Simulation summary

Task: estimate the HSE06 result for As3N5 (C2/c).
Answer: calculated band gap 3.44 eV

Q: What does HSE06+D3(BJ) give for SnPt2STe4Se (Cm) (+3% shear, axes [001] and [010])?
A: The calculated band gap is 0.00 eV.

Task: estimate the PBEsol result for La4Al3InO12 (P-1).
Answer: calculated band gap 4.34 eV

Q: What does PBEsol+DMFT give for Ga2CrTeO8 (Cmmm) (at the lattice parameters of In2CrTeO8)?
A: The calculated band gap is 0.00 eV.

Task: estimate the LDA+U result for Sr3V2O8 (R-3m).
Answer: calculated band gap 3.97 eV
In experiments on it, the band gap is 3.75 eV (powder, UV-vis diffuse reflectance).

Task: estimate the N12 result for C7H5NO5 (P-1) (-0.75% biaxial strain in the (001) plane).
Answer: calculated band gap 2.47 eV

Q: What does HSE06 give for NaCdF3 (R3c) (under uniaxial strain of -2% in the [11-20] direction)?
A: The calculated band gap is 5.53 eV.

Task: estimate the HSE06 result for LiInGeSe4 (I-4).
Answer: calculated band gap 2.57 eV

Q: What does DD-PBE0 give for P2O3 (Cmc2_1)?
A: The calculated band gap is 6.67 eV.

Q: What does HSE06+D3(BJ) give for C4H9PO4S (Pc) (under uniaxial strain of +1% in the [001] direction)?
A: The calculated band gap is 5.37 eV.

Task: estimate the r2SCAN+D3(BJ) result for TiPt2S3Se3 (P3m1) (-0.8% equibiaxial strain in (0001)).
Answer: calculated band gap 0.27 eV

Task: estimate the TASK result for Pb3HfMn2O9 (P-3m1).
Answer: calculated band gap 1.52 eV

Task: estimate the PBEsol result for SnTe (I4_1md).
Answer: calculated band gap 0.00 eV
When SnTe (NaCl type, Fm-3m) is measured, the band gap is 0.18 eV (at L).

Q: What does ωB97X give for Mg3Cd2HgSe6 (P3m1) (at 2 gigapascals)?
A: The calculated band gap is 5.97 eV.

Task: estimate the PBEsol result for Pb3Mg2S5 (C2/m) (at the lattice parameters of Pb3Cd2S5).
Answer: calculated band gap 0.98 eV

Q: What does GW (G₀W₀@PBEsol) give for hcp Zn (P6_3/mmc)?
A: The calculated band gap is 0.00 eV.
Experiment gives it a band gap of 0 eV (a metal, no gap).

Task: estimate the DD-r2SCANH result for C7H8Se (P21) (at 0.5 GPa).
Answer: calculated band gap 5.58 eV

Q: What does SOGGA give for TiMoAs2 (Pmc2_1) (under uniaxial strain of +1% in the [001] direction)?
A: The calculated band gap is 0.00 eV.

Q: What does PBEsol+SOC give for hexagonal Li3Sb (+3.6% equibiaxial strain in (0001))?
A: The calculated band gap is 0.40 eV.
Measurements on Li3Sb (hexagonal, P63/mmc) find a band gap of 1.0 eV (n-type).

Q: What does HSE06 give for CaH2 (Fm-3m)?
A: The calculated band gap is 1.10 eV.

Task: estimate the HSE06 result for Fe2InS2 (I4/mmm).
Answer: calculated band gap 0.00 eV

Q: What does HSE06+D3 give for C4H3N3 (Pc)?
A: The calculated band gap is 5.46 eV.

Q: What does PBEsol give for Zn3CdIr4Rh4Al4 (P-43m)?
A: The calculated band gap is 0.00 eV.

Q: What does AM05 give for MoIr7 (P-6m2)?
A: The calculated band gap is 0.00 eV.